DFT results

We ran r2SCAN on orthorhombic Zr₂ScY (Amm2, orthorhombic) and found that its reflectance (λ = 450 nm) is 60 %, its reflectance (λ = 550 nm) is 61 %, its reflectance (λ = 633 nm) is 59 % and its reflectance (λ = 650 nm) is 57 %.
When Mo4Eu2O15 (P-1) is measured, the volume is 15.30 Å³/atom (296 K, diffraction). When triclinic Mo₄Eu₂O₁₅ (P1̄, triclinic) is calculated with r2SCAN, the volume per atom is 15.4 Å³/atom.